Calculated properties

PBE gives ordered Sc0.75In0.25N (C2/m, No. 12) ((100) plane strained biaxially by +1.6%, remaining dimensions unchanged) a hole effective mass (harmonic mean over directions) of 0.573 m0, an elastic strain energy of 8.405 meV/atom and an average in-plane stress (tensile positive) of 7.105 GPa. PBEsol predicts that Mn3Fe5 (Im-3m, No. 229) has a mean atomic volume of 11 Å3/atom. PBEsol gives In4O4SSe (Pmmm, No. 47) a length of lattice vector a of 3.603 Å, a unit-cell parameter b of 4.100 Å, a c lattice constant of 11.76 Å, a density of 6.064 g/cm³, an average nearest-neighbor distance of 2.257 Å and a smallest first-neighbour distance of indium of 2.159 Å. TPSS predicts that ordered Ge0.25Si0.75O2 (Cmmm, No. 65) (+0.8% equibiaxial strain in (001)) has a m_e* of 0.40 m0. rigid-ion Morse (force field) gives MgZn6O7 (C2/m) (-1.2% uniaxial strain along [010]) an elastic strain energy of 1.211 meV/atom and a σ (uniaxial, tension positive) of -3.560 GPa. rSCAN predicts that a sheet of C (in-plane strain: -1.5%, biaxial) has an elastic strain energy of 18.30 meV/atom and an average in-plane stress (tensile positive) of -7.074 N/m. RPBE predicts that ordered Zn0.5Mg0.5Se0.5Te0.5 (P3m1, No. 156) has a mean atomic volume of 30 Å3/atom. PBEsol gives Li2Sb (P4/nmm, No. 129) a formation energy of -0.5 eV atom⁻¹. PBEsol gives W2C (Pnnm, No. 58) a density of 17.10 g/cm³, an average nearest-neighbor distance of 2.104 Å, a length of lattice vector a of 4.680 Å, a unit-cell parameter b of 5.237 Å, a c lattice constant of 3.008 Å and a minimum pair distance r_min around W sites of 2.104 Å. As measured, W2C (hexagonal close-packed, P63/mmc) has a density of 17.2 g/cm³ (given as specific gravity). PBE predicts that B3N2P (Imm2, No. 44) (under uniaxial strain of -1.6% in the [100] direction) (remark: doubtful) has a hole effective mass (harmonic mean over directions) of 0.338 m0. MACE-MPA-0 (machine-learned potential) predicts that a sheet of HfSSe (remark: without LO-TO splitting) has an ω_max(Γ) of 291 cm⁻¹. PBE predicts that ScRuZn2 (Fm-3m, No. 225) (remark: without LO-TO splitting) has an ω_max(Γ) of 249 cm⁻¹. PBE gives PtPdTe2Se2 (Pm, No. 6) a density of states N(E) averaged over approximately E_F ± 0.2 eV of 0.413 states/eV per atom. r2SCAN gives vacancy-ordered double perovskite Rb2TiCl6 a mean atomic volume of 28 Å3/atom. When it is measured, the volume is 27.13 Å³/atom (diffraction). LDA predicts that ordered W0.5Mo0.5SeTe (P-6m2, No. 187) (+2.4% equibiaxial strain in (0001)) has a calculated E_gap of 0.2 eV. PBE predicts that c-HfO2 has a polycrystalline longitudinal sound velocity of 6.181 km s⁻¹, a polycrystalline transverse sound velocity of 3.269 km s⁻¹ and a Debye temperature from elastic constants of 488.8 K. Experimentally, HfO2 (P21/c) has a Debye temperature of 484 K (polycrystal, from elastic constants, from sonic-resonance elastic moduli). LAK predicts that Zr2Ag (I4/mmm) (at 3 GPa) has a calculated E_gap of 0.0 eV. MACE-MPA-0 (machine-learned potential) predicts that HfMoN2 (P-6m2, No. 187) has an incompressibility of 280 GPa. LDA predicts that Cd2Hg2ZnTe5 (R3m) (+1.5% biaxial strain in the (0001) plane) has a calculated E_gap of 0.0 eV. MACE-MPA-0 (machine-learned potential) gives CuIn3 (P63/mmc, No. 194) a mean atomic volume of 23 Å3/atom. optB86b-vdW gives RuPd2NiGe4 (Pm, No. 6) a density of states N(E) averaged over approximately E_F ± 0.2 eV of 0.307 states/eV per atom. PBE gives TaRu2Al (P4/mmm, No. 123) (+1.5% strain along [100], no Poisson relaxation) a density of states N(E) averaged over approximately E_F ± 0.2 eV of 0.252 states/eV per atom, an average Fermi velocity of 4.075 10⁵ m/s, an elastic strain energy of 3.877 meV/atom and a σ (uniaxial, tension positive) of 5.708 GPa. GLLB-SC gives Mg5ZnO6 (P31m, No. 157) a hole effective mass (harmonic mean over directions) of 1.396 m0. PBE predicts that a sheet of SnSSe (+1.5% biaxial strain in its plane) (remark: doubtful) has an E_vac − E_CBM of 5.2 eV.